Computed values

r²SCAN run on Sn₂TiWSe₈ (C2/m) finished: average volume per atom = 26 Å^3/atom
r²SCAN run on SnCoCuSe₄ (Imma) finished: average volume per atom = 21 Å^3/atom
PBEsol+U run on SnCu₂S₂Se (Cmc2₁) finished: average volume per atom = 21 Å^3/atom
r²SCAN run on RhSn2 (Cmce), -2% uniaxial strain along [100] finished: average volume per atom = 20 Å^3/atom; vs expt.: unstrained RhSn2 (I4/mcm): volume 19.25 Å³/atom (diffraction)
PET-OMat-S (machine-learned potential) run on SrTeSe₂ (P4mm) finished: average volume per atom = 30 Å^3/atom
SevenNet-l3i5 (machine-learned potential) run on Hg₂PbTe₃ (P-3m1), at 3 GPa finished: average volume per atom = 29 Å^3/atom
GGA-PBEsol run on Sc₆O (P-31m), -1.2% biaxial strain in the (0001) plane finished: average volume per atom = 20 Å^3/atom
rVV10 run on Mn2CoS2O4 (Cm) finished: average volume per atom = 13 Å^3/atom
GGA-PBEsol run on FeB-type titanium monosilicide finished: average volume per atom = 15 Å^3/atom
r²SCAN+D3(BJ) run on AsS₂ (P6₃/mmc) finished: average volume per atom = 19 Å^3/atom
GGA-PBEsol run on antimony phosphide (C2/m), at 2 GPa finished: average volume per atom = 25 Å^3/atom
SevenNet-l3i5 (machine-learned potential) run on InPd₅Hf₄ (P4/mmm) finished: average volume per atom = 19 Å^3/atom
LDA run on FePdSb (P4/nmm), spins parallel finished: average volume per atom = 16 Å^3/atom
GGA-PBEsol run on Pt₅Fe (P4/mmm) finished: average volume per atom = 14 Å^3/atom
sX-LDA run on Ga₂Mg₂S₅ (P-3m1), -1% biaxial strain in the (0001) plane finished: average volume per atom = 19 Å^3/atom
r²SCAN run on Rb3KIn4As4H4 (R3m) finished: average volume per atom = 26 Å^3/atom
GGA-PBEsol run on Zr2WTi2C5 (R-3m), R-3m order with 25% unlike pairs finished: average volume per atom = 11 Å^3/atom
GGA-PBEsol run on Hg₂Pb₃Se₂Te₃ (R3m) finished: average volume per atom = 29 Å^3/atom
optB86b-vdW run on palladium(II) selenide (R-3m) finished: average volume per atom = 19 Å^3/atom; vs expt.: PdSe (P42/mbc): volume 19.50 Å³/atom (153 K, diffraction)
GGA-PBEsol run on W₂Si (P-31m), -1% biaxial strain in the (0001) plane finished: average volume per atom = 17 Å^3/atom
PET-OMat-S (machine-learned potential) run on Ca3Hg2As4 (C2/m) finished: average volume per atom = 25 Å^3/atom
PET-OMat-S (machine-learned potential) run on CoCu3 (Cmmm) finished: average volume per atom = 12 Å^3/atom
GGA-PBEsol run on MoWTaN₃ (R3), +1.5% uniaxial strain along [0001] finished: average volume per atom = 10 Å^3/atom
HSEsol run on Sn₂AuPt₉ (P4/mmm) finished: average volume per atom = 16 Å^3/atom
GGA-PBEsol run on Mn₅WZr₄ (P4/mmm) finished: average volume per atom = 15 Å^3/atom
r²SCAN run on TlCs₄Sb₃ (Pmm2) finished: average volume per atom = 49 Å^3/atom
SevenNet-l3i5+D3(BJ) (machine-learned potential) run on C₂H₈CdI₂N₄Se₂ (P2₁/c) finished: average volume per atom = 16 Å^3/atom
r²SCAN run on GdCaPTe (R3m) finished: average volume per atom = 28 Å^3/atom
optB88-vdW run on In₃AgIr₂Y₃ (P-62m), at 2 GPa finished: average volume per atom = 21 Å^3/atom
r²SCAN run on SnIrZrLi (F-43m) finished: average volume per atom = 17 Å^3/atom
HSE06+D3 run on C₆FI₂N₃O₆ (C2), +2% uniaxial strain along [001] finished: average volume per atom = 17 Å^3/atom
PET-OMat-S (machine-learned potential) run on MgPb₄Se₂Te₃ (I4mm) finished: average volume per atom = 32 Å^3/atom